Calculated properties

| Compound | Space group | System | Functional | Remark | Result | measured |
|---|---|---|---|---|---|---|
| KFeTe2 | C2/c | - | HSE06 | - | calculated smallest direct gap 1.406 eV; largest spin moment on one atom 3.572 μB | - |
| InGa2AlAs4 | No. 6 | +0.8% uniaxial strain along [010] | HSE06@PBE | - | calculated smallest direct gap 1.256 eV | - |
| ordered W0.5Mo0.5Se2 | No. 164 | +0.5% biaxial strain in the (0001) plane | GFN1-xTB (tight binding) | - | calculated smallest direct gap 1.181 eV | unstrained W0.5Mo0.5Se2 (alloy, P63/mmc): smallest direct gap = 1.6 eV (80 K, reflectance) |
| HfSSe | - | sheet | revTPSS | - | calculated smallest direct gap 0.856 eV | - |
| Zn3SSeTe | P3m1 | - | HSE06@PBE | - | calculated smallest direct gap 1.186 eV | - |
| Ba2ScTaO6 | Pmm2 | +1.5% uniaxial strain along [100] | r2SCAN | - | calculated smallest direct gap 1.790 eV | unstrained Ba2ScTaO6 (Fm-3m): band gap = 4.66 eV (powder, diffuse reflectance) |
| titania-II | No. 60 | - | HSE06 | - | calculated smallest direct gap 4.252 eV | TiO2 (anatase, I41/amd): smallest direct gap = 3.5 eV |
| layered lithium niobite | - | +2% biaxial strain in the (0001) plane | PBE0@PBE | - | calculated smallest direct gap 2.958 eV | - |
| LaYO3 | P3m1 | at 10 GPa | HSE06@PBE | - | calculated smallest direct gap 6.193 eV | - |
| Ga2AlAs3 | No. 119 | +3% biaxial strain in the (001) plane | GW (G0W0 from PBE) | - | calculated smallest direct gap 0.902 eV | - |
| PbSi2C3 | No. 156 | - | HSE06 | doubtful: the pseudopotential, basis or grid may have caused an error | calculated smallest direct gap 2.798 eV | - |
| beta-trisilicon tetranitride | - | +1.6% biaxial strain in the (0001) plane, other dimensions held | PBEsol | - | calculated smallest direct gap 4.411 eV | unstrained Si3N4 (Fd-3m): band gap = 4.85 eV (powder, soft X-ray emission and absorption) |
| Ba2ZrTiO6 | No. 123 | - | HSE06 | - | calculated smallest direct gap 3.846 eV | - |
| CaTiO3 (calcium titanium oxide) | No. 38 | - | HSE06 | - | calculated smallest direct gap 4.491 eV | CaTiO3 (orthorhombic perovskite, Pnma): smallest direct gap = 3.5 eV (Gamma-Gamma, approximate) |
| MgSiO3 (magnesium metasilicate) | No. 155 | - | HSE06@PBE | - | calculated smallest direct gap 7.019 eV | MgSiO3 (enstatite, Pbca): band gap = 8.8 eV (300 K, normal-incidence specular reflectance) |
| ZrSiO4 (zirconium orthosilicate) | No. 187 | on the lattice of GeSiO4 | HSE06 | - | calculated smallest direct gap 6.513 eV | - |
| ZrSiC2 | No. 156 | - | LDA | - | calculated smallest direct gap 0.755 eV | - |
| HfZrSi4N8 | No. 6 | - | PBEsol | - | calculated smallest direct gap 2.230 eV | - |
| ScBCO | - | sheet, on the lattice of InBCO | GLLB-SC | - | calculated smallest direct gap 1.702 eV | - |
| ordered Sc0.5In0.5N | No. 12 | -2.25% biaxial strain in the (001) plane | r2SCANh | - | calculated smallest direct gap 2.697 eV | - |
| KAgAlF5 | No. 47 | - | GW (G0W0 from PBE) | - | calculated smallest direct gap 7.003 eV | - |
| Na2CdSiO4 | C2221 | - | r2SCAN | - | calculated smallest direct gap 3.097 eV | - |
| SrPbZr2O6 | No. 25 | on the lattice of BaPbZr2O6 | PBE | - | calculated smallest direct gap 3.436 eV | - |
| Ge2SeTe | Cm | +2.4% shear strain between [100] and [010] | PBEsol | doubtful: a label or description may not fit the structure that was computed | calculated smallest direct gap 0.233 eV | - |